Formula  Symmetry  System  lab value  Method  Result
V3Ga2C  P4132, No. 213  -  -  r2SCAN+DMFT at 600 K with a fixed double counting, paramagnetic  calculated paramagnetic-phase band gap from dynamical mean-field theory 0.0 eV; m*/m_DFT from DMFT 1.24; coefficient of the T-linear electronic heat capacity per formula unit in DMFT 7.8 mJ/(mol K²); instantaneous local moment (DFT+DMFT) 1.772 μ_B; long-time μ_loc (DMFT) 0.12 μ_B
Mn5SiB2  I4/mcm, No. 140  -  band gap 0 eV (metallic, no gap)  r2SCAN+DMFT at 600 K with a fixed double counting, paramagnetic  calculated paramagnetic-phase band gap from dynamical mean-field theory 0.0 eV; largest equal-time local moment along one axis in DMFT 2.23 μ_B; long-time μ_loc (DMFT) 1.28 μ_B
ZrNiZn4  Pmma, No. 51  -  -  PBEsol+DMFT at 600 K with a fixed double counting, paramagnetic  calculated paramagnetic-phase band gap from dynamical mean-field theory 0.0 eV; m*/m_DFT from DMFT 1.10; coefficient of the T-linear electronic heat capacity per formula unit in DMFT 7.1 mJ/(mol K²); largest equal-time local moment along one axis in DMFT 0.93 μ_B; maximum single-axis long-lived local moment of the paramagnetic phase from DMFT 0.00 μ_B
Zr2MoIn  P4/mmm, No. 123  -  -  PBEsol+DMFT at 600 K with a fixed double counting, paramagnetic  calculated paramagnetic-phase band gap from dynamical mean-field theory 0.0 eV; m*/m_DFT from DMFT 1.04; coefficient of the T-linear electronic heat capacity per formula unit in DMFT 6.1 mJ/(mol K²); instantaneous local moment (DFT+DMFT) 1.7 μ_B; long-time μ_loc (DMFT) 0.09 μ_B
inverse Heusler Mn2CoSi  F-43m, No. 216  -  -  r2SCAN+DMFT at 600 K with a fixed double counting, paramagnetic  calculated paramagnetic-phase band gap from dynamical mean-field theory 0.0 eV; largest equal-time local moment along one axis in DMFT 2.98 μ_B; long-time μ_loc (DMFT) 2.61 μ_B
Ti4Zn2O  Fd-3m, No. 227  -  -  r2SCAN+DMFT at 600 K with a fixed double counting, paramagnetic  calculated paramagnetic-phase band gap from dynamical mean-field theory 0.0 eV; m*/m_DFT from DMFT 1.21; instantaneous local moment (DFT+DMFT) 1.692 μ_B; long-time μ_loc (DMFT) 0.17 μ_B
Nb2S  C2/m, No. 12  -  -  PBEsol+DMFT at 600 K with a fixed double counting, paramagnetic  calculated paramagnetic-phase band gap from dynamical mean-field theory 0.0 eV; m*/m_DFT from DMFT 1.11; coefficient of the T-linear electronic heat capacity per formula unit in DMFT 5.3 mJ/(mol K²); instantaneous local moment (DFT+DMFT) 1.713 μ_B; long-time μ_loc (DMFT) 0.10 μ_B
Fe6Al2B  P-62m, No. 189  -  -  r2SCAN+DMFT at 600 K with a fixed double counting, paramagnetic  calculated paramagnetic-phase band gap from dynamical mean-field theory 0.0 eV; largest equal-time local moment along one axis in DMFT 2.20 μ_B; maximum single-axis long-lived local moment of the paramagnetic phase from DMFT 1.60 μ_B
Hf3Co4Ge2Si2  Immm, No. 71  -  -  PBEsol+DMFT at 600 K with a fixed double counting, paramagnetic  calculated paramagnetic-phase band gap from dynamical mean-field theory 0.0 eV; m*/m_DFT from DMFT 1.33; coefficient of the T-linear electronic heat capacity per formula unit in DMFT 29.0 mJ/(mol K²); largest equal-time local moment along one axis in DMFT 1.40 μ_B; maximum single-axis long-lived local moment of the paramagnetic phase from DMFT 0.19 μ_B
VMn2B4  Immm, No. 71  -  -  PBEsol+DMFT at 600 K with a fixed double counting, paramagnetic  calculated paramagnetic-phase band gap from dynamical mean-field theory 0.0 eV; largest equal-time local moment along one axis in DMFT 2.37 μ_B; maximum single-axis long-lived local moment of the paramagnetic phase from DMFT 1.50 μ_B
A15 Ti3Hg  Pm-3n, No. 223  -  -  PBEsol+DMFT at 600 K with a fixed double counting, paramagnetic  calculated paramagnetic-phase band gap from dynamical mean-field theory 0.0 eV; m*/m_DFT from DMFT 1.26; coefficient of the T-linear electronic heat capacity per formula unit in DMFT 13.6 mJ/(mol K²); largest equal-time local moment along one axis in DMFT 1.70 μ_B; maximum single-axis long-lived local moment of the paramagnetic phase from DMFT 0.20 μ_B
Co25Al4  I-43m, No. 217  -  -  r2SCAN+DMFT at 600 K with a fixed double counting, paramagnetic  calculated paramagnetic-phase band gap from dynamical mean-field theory 0.0 eV; largest equal-time local moment along one axis in DMFT 1.57 μ_B; maximum single-axis long-lived local moment of the paramagnetic phase from DMFT 0.85 μ_B
Ti3NbAl2C2  P3m1  -  -  r2SCAN+DMFT at 600 K with a fixed double counting, paramagnetic  calculated paramagnetic-phase band gap from dynamical mean-field theory 0.0 eV; m*/m_DFT from DMFT 1.10; coefficient of the T-linear electronic heat capacity per formula unit in DMFT 6.0 mJ/(mol K²); largest equal-time local moment along one axis in DMFT 1.69 μ_B; maximum single-axis long-lived local moment of the paramagnetic phase from DMFT 0.10 μ_B
Mn2VGe  Fm-3m, No. 225  -  -  PBEsol+DMFT at 600 K with a fixed double counting, paramagnetic  calculated paramagnetic-phase band gap from dynamical mean-field theory 0.0 eV; m*/m_DFT from DMFT 2.22; coefficient of the T-linear electronic heat capacity per formula unit in DMFT 25.7 mJ/(mol K²); largest equal-time local moment along one axis in DMFT 2.32 μ_B; long-time μ_loc (DMFT) 1.06 μ_B
Mn2Ga3  I4/mmm, No. 139  double counting: fixed, bands: pbesol, kelvin: 600  -  PBEsol+DMFT at 600 K with a fixed double counting, paramagnetic  calculated paramagnetic-phase band gap from dynamical mean-field theory 0.0 eV; maximum single-axis long-lived local moment of the paramagnetic phase from DMFT 2.90 μ_B; largest equal-time local moment along one axis in DMFT 3.22 μ_B
half-Heusler TiFeSb  -  -  -  PBEsol+DMFT at 600 K with a fixed double counting, paramagnetic  calculated paramagnetic-phase band gap from dynamical mean-field theory 0.0 eV; m*/m_DFT from DMFT 1.98; coefficient of the T-linear electronic heat capacity per formula unit in DMFT 38.6 mJ/(mol K²); largest equal-time local moment along one axis in DMFT 1.88 μ_B; maximum single-axis long-lived local moment of the paramagnetic phase from DMFT 0.97 μ_B